DFT results

When Mg3STe2 [Imm2] is calculated with DFT-r2SCAN (remark: without LO-TO splitting), the top optical phonon is 326 cm-1.

When L10 iron platinum is calculated with DFT-r2SCAN (remark: without LO-TO splitting), the top optical phonon is 239 cm-1.

We ran DFT-PBEsol on MoTiZrN₃ [P312] (remark: without LO-TO splitting) and found that its top optical phonon is 588 cm-1.

When tin sesquioxide [R3̄] is calculated with DFT (LDA) (remark: doubtful: it relaxed to a cell whose proportions differ from the given one's by over 8%; without LO-TO splitting), the top optical phonon is 615 cm-1.

We ran DFT-PBEsol on TiCsO₆I [P312] (remark: without LO-TO splitting) and found that its top optical phonon is 669 cm-1.

When Ga₂In₂Ba [I4/mmm] (+3.6% biaxial strain parallel to (110), zero out-of-plane strain) is calculated with PET-MAD-S 1.6 (machine-learned potential) (remark: without LO-TO splitting), the top optical phonon is 171 cm-1.

In the lab, unstrained ZnGa2O4 (Fd-3m) shows a highest zone-centre phonon of 714 cm⁻¹ (Raman). We ran GFN1-xTB (tight binding) on zinc gallate spinel (-1.5% strain applied along the [110] axis) (remark: without LO-TO splitting) and found that its top optical phonon is 511 cm-1.

We ran SOGGA11 on Al₂CuIr [P6̄m2] (remark: without LO-TO splitting) and found that its top optical phonon is 349 cm-1.

We ran SevenNet-l3i5 (machine-learned potential) on CuV₃ [Cmmm] (remark: without LO-TO splitting) and found that its top optical phonon is 229 cm-1.

We ran DFT-HSE06 on SnRh₃ [I4/mmm] ((100)-plane biaxial strain: -3%) (remark: without LO-TO splitting) and found that its top optical phonon is 253 cm-1.

When fluorite-type In₂Au (-1.6% strain applied along the [111] axis) is calculated with DFT-PBEsol (remark: without LO-TO splitting), the top optical phonon is 125 cm-1.

When Ga₂In₃P₄As [Imm2] ((001)-plane biaxial strain: -1%) is calculated with DFT-r2SCAN (remark: without LO-TO splitting), the top optical phonon is 357 cm-1.

We ran DFT-PBEsol on LiVCoAl [F-43m] (+2.4% biaxial strain in the (001) plane) (remark: without LO-TO splitting) and found that its top optical phonon is 516 cm-1.

When Zn₄Pt₃Rh [P4/mmm] ([100]–[001] shear strain: +4.5%) is calculated with DFT-PBEsol (remark: without LO-TO splitting), the top optical phonon is 246 cm-1.

We ran DFT-HSE06 on GaIn₃Ca₂Te₈ [Pm] (remark: without LO-TO splitting) and found that its top optical phonon is 220 cm-1.

When Co₅Nb [P6̄2m] is calculated with PET-OMat-S (machine-learned potential) (remark: without LO-TO splitting), the top optical phonon is 253 cm-1.

When Hg₂Mg₂S₃Se [P3m1] is calculated with DFT-HSE06 (remark: without LO-TO splitting), the top optical phonon is 361 cm-1.

When AlW4 [I4/m] is calculated with DFT-HSE06 (remark: without LO-TO splitting), the top optical phonon is 318 cm-1.

When GaBNP [P3m1] is calculated with DFT-HSE06 (remark: without LO-TO splitting), the top optical phonon is 1088 cm-1.

We ran r²SCAN+D3(BJ) on Cd3Ga3Te2SeI3 [P31m] (remark: without LO-TO splitting) and found that its top optical phonon is 255 cm-1.

We ran DFT-PBEsol on Cd₃BeTe₄ [Amm2] (remark: without LO-TO splitting) and found that its top optical phonon is 406 cm-1.

In the lab, Cs2NaInCl6 (Fm-3m) shows a highest zone-centre phonon of 292 cm⁻¹ (powder, Raman spectroscopy). When cesium sodium indium chloride [Fm3̄m] is calculated with PET-OMAD-S (machine-learned potential) (remark: without LO-TO splitting), the top optical phonon is 285 cm-1.

We ran DFT-PBEsol on MoCo3Si4 [R3] (remark: without LO-TO splitting) and found that its top optical phonon is 452 cm-1.

We ran DFT-PBEsol on Ga₂InSbAs₄ [Pmm2] (remark: without LO-TO splitting) and found that its top optical phonon is 241 cm-1.

In the lab, CoSi (B20 cubic, P213) shows a highest zone-centre phonon of 423.4 cm⁻¹ (single crystal, 40 K, inelastic neutron scattering). We ran DFT-r2SCAN on cobalt monosilicide [Pnma] (remark: without LO-TO splitting) and found that its top optical phonon is 467 cm-1.

In experiments on unstrained SnO2 (rutile, P42/mnm), the highest zone-centre phonon is 782 cm⁻¹ (single crystal, B2g, Raman active). We ran DFT-PBEsol on rutile SnO2 [P42/mnm] (+3.6% biaxial strain in the (110) plane) (remark: without LO-TO splitting) and found that its top optical phonon is 691 cm-1.

We ran DFT-r2SCAN on CdSnGeZnO₄ [Pm] ([010]–[001] shear strain: +3%) (remark: without LO-TO splitting) and found that its top optical phonon is 617 cm-1.

When Sn₂BeMgP₂As₂ [P1] is calculated with PET-OMat-S (machine-learned potential) (remark: without LO-TO splitting), the top optical phonon is 524 cm-1.

We ran optPBE-vdW on CaAs₂O₆ [C2/m] (remark: without LO-TO splitting) and found that its top optical phonon is 910 cm-1.

We ran DFT-PBEsol on SrBeSbH [P3m1] (-3% uniaxial strain along [0001]) (remark: without LO-TO splitting) and found that its top optical phonon is 1486 cm-1.

We ran DFT-PBEsol on ScZrRhCu [F-43m] (remark: without LO-TO splitting) and found that its top optical phonon is 232 cm-1.

We ran DFT-HSE06 on L12-ordered CuAu₃ ((110)-plane biaxial strain: +2%) (remark: without LO-TO splitting) and found that its top optical phonon is 157 cm-1.